First-principles data

Formula; Symmetry; Theory; Volume [Å³/atom]; observed
Fe2O3 (ferric oxide); P-3m1, #164; HSE; 10.7; Fe2O3 (R-3c): volume 10.04 Å³/atom (diffraction)
AgFeF4; R-3, #148; r²SCAN; 13.1; -
ZnBe(CO3)2; I-42d, #122; HSE; 10.7; -
Mn6Zn2CN; P4/mmm, #123; r²SCAN; 12.5; -
KMoSn3; Pm-3m, #221; r²SCAN; 29.8; -
Ag3Fe2O5; C2/m; r²SCAN+U; 13.0; -
LiOsWO6; P-31c, #163; r²SCAN; 10.4; -
Cs3FeO3; P-62m, #189; r²SCAN; 24.8; -